Simulation summary

Calculations on tetragonal AlGa2ZnBa [I-4m2] (uniaxially strained by +2% along [001]) with HSE06 yield a computed electronic band gap of 0.0 eV. Calculations on L12 Pd3Ti (uniaxially strained by +1.5% along [111]) with OFR2 yield a cell volume per atom of 15 Å³/atom. Measurements on unstrained Pd3Ti (Pm-3m) find a volume of 13.94 Å³/atom (diffraction). Calculations on orthorhombic GaAlZnO4 [Imma] with HSE06 yield a computed electronic band gap of 5.1 eV. Calculations on B3N2P [I-4m2] (-2.4% uniaxial strain along [110]) with PBEsol yield a cell volume per atom of 7 Å³/atom. Calculations on monoclinic PtHfSr2O6 [C2/m] with PBEsol (remark: doubtful: two programs disagree under PBEsol) yield a VRH shear modulus G of 54.55 GPa, an E_Hill of 148.6 GPa, a Poisson's ratio (Hill) of 0.362, a longitudinal wave speed cL in a polycrystal of 5.488 km/s, a polycrystalline shear wave velocity of 2.551 km/s and a Debye temperature from elastic wave velocities of 365.9 K. Calculations on trigonal Sn3ZrSSe7 [P3m1] with SCAN (remark: doubtful: it includes the strain energy of another functional's geometry) yield a formation energy from the elements of -0.6 eV per atom. With LDA, we obtain for K2Cd2OSe2 [C2/m] a min. optical phonon freq. at Γ (imag. as negative) of 61.49 cm^-1. Calculations on orthorhombic Nb2Hf2C3N [Pmmm] with PBEsol yield a formation energy from the elements of -1.0 eV per atom. With BEEF-vdW, we obtain for cubic PbRhZrLi [F-43m] a formation energy from the elements of -0.5 eV per atom. Calculations on monoclinic TaMg2N3 [C2/c] with r2SCAN yield a cell volume per atom of 12 Å³/atom. With r2SCAN, we obtain for tetragonal In2AuCu [P4/mmm] (at 10 GPa) a cell volume per atom of 17 Å³/atom. Calculations on WIr [P4/nmm] with HSE06 yield a N(E) within ~0.2 eV of EF of 0.537 states/eV per atom. Calculations on tetragonal RuNa2ClBr5 [I4mm] with HSE06 yield a formation energy from the elements of -1.0 eV per atom. With rVV10, we obtain for rhombohedral Sc2N [R-3m] a cell volume per atom of 16 Å³/atom. Calculations on tetragonal InAg3Mg4 [P4/mmm] with HSE06 yield a computed electronic band gap of 0.0 eV. Calculations on cubic TiMgF6 [Fm-3m] with r2SCAN yield a static dielectric constant κ of 6. Calculations on orthorhombic CdZnPtRh [Pmmm] with PBEsol (remark: doubtful) yield an average Fermi velocity of 6.409 10⁵ m/s. Calculations on SnC [P42/mnm] (+1% uniaxial strain along [001], other dimensions held) with r²SCANh yield a computed electronic band gap of 1.7 eV. Calculations on orthorhombic InGaNAs [Pmn2_1] ((001) plane strained biaxially by -2%) with HSE06 yield a cell volume per atom of 18 Å³/atom. With PBEsol, we obtain for tetragonal Sn4AuPd [P4/mmm] a formation energy from the elements of -0.3 eV per atom. With PBEsol, we obtain for tetragonal ZnCa4O5 [I4] (strained +3.6% in shear between [001] and [110]) a min. optical phonon freq. at Γ (imag. as negative) of 100.4 cm^-1. Calculations on orthorhombic CuRhMo2 [Pmmm] with r2SCAN yield a ρ(300 K) of 16 μΩ cm. Calculations on SiSnO4 [Cmmm] with PBEsol yield a min. optical phonon freq. at Γ (imag. as negative) of 135.7 cm^-1, a mean phonon thermal conductivity κph at a temperature of 300 K of 28.31 W/m·K and a κl,avg (300 K, no isotope scattering) of 29.43 W/m·K. Calculations on Nb2Co3NiSi4 [C222] with PBEsol yield an incompressibility of 219 GPa.